formula	space group	system	expt.	theory	result
tetragonal Fe2O3	I41/amd	-	Fe2O3 (R-3c): volume 10.09 Å³/atom (diffraction)	r2SCAN+U	volume 11.2 Å³/atom
triclinic Hf6O12(O2)	P-1	-	-	r2SCAN+rVV10	ρ 8.95 g/cc; E_compound − E_competing phases 68 meV/atom; cohesive energy 7.42 eV/atom
tetragonal LaAl3Te6	I422	-	-	r2SCAN+rVV10	net magnetic moment μ 0.00 μB per atom
tetragonal YRh2Pt5Al4	I4/mmm	-	-	r2SCAN	G 84 GPa; Young's modulus E 220 GPa
rhombohedral BaFeTaO5	R-3m	-	-	r2SCAN+U	E_form -2.84 eV/atom
tetragonal YInW2N6	I41/a	-	-	r2SCAN	volume 13.1 Å³/atom
triclinic Mg4HfTa3O10	P-1	no spin	-	r2SCAN	volume 11.6 Å³/atom
rhombohedral FeCrO3	R-3	-	-	r2SCAN+U	largest local moment 3.90 μB; magnetisation μ0M 0.47 T; energy gain of the FM state over the most stable alternative spin configuration -143 meV per magnetic atom
GeTa2Te6	P-1	no spin	-	r2SCAN+rVV10	volume 28.5 Å³/atom
tetragonal VRh2Pt	P4/mmm	-	-	r2SCAN	compression modulus 266 GPa
NbNi3Se5	C2/m	-	-	r2SCAN+rVV10	E_form -0.53 eV/atom
orthorhombic Ag4WO5	Cmcm	-	-	HSE06	E_form -0.82 eV/atom